Computed values

[r²SCAN0] Ca1 O3 Pt1 [Cmcm, orthorhombic]: B_0 = 186 GPa
[r²SCANh, Reuss's bound, as under hydrostatic pressure] barium zinc fluoride [Cmc21, orthorhombic]: B_0 = 59 GPa
[BEEF-vdW] O12 P3 Rb1 Ti2 [R-3c, rhombohedral]: B_0 = 113 GPa [experimental value: bulk modulus 104 GPa (R-3c, single crystal, high-pressure single-crystal XRD)]
[vdW-DF3-opt2] gold [Fm-3m, cubic]: B_0 = 156 GPa [experimental value: bulk modulus 173 GPa (fcc, 293 K, adiabatic, from elastic moduli)]
[optB88-vdW] C1 In1 Ti2 [P63/mmc, hexagonal]: B_0 = 130 GPa [experimental value: bulk modulus 148 GPa (211 MAX phase, hexagonal, powder, 300 K, high-pressure synchrotron XRD in DAC)]
[OFR2] NaCl-type sodium bromide: B_0 = 25 GPa [experimental value: bulk modulus 20.4 GPa (295 K, average of room-temperature measurements in Landolt-Börnstein)]
[rVV10] B3 aluminum antimonide: B_0 = 49 GPa [experimental value: bulk modulus 57 GPa (zincblende, EDXD)]
[vdW-DF-cx] L12 NbRh3: B_0 = 279 GPa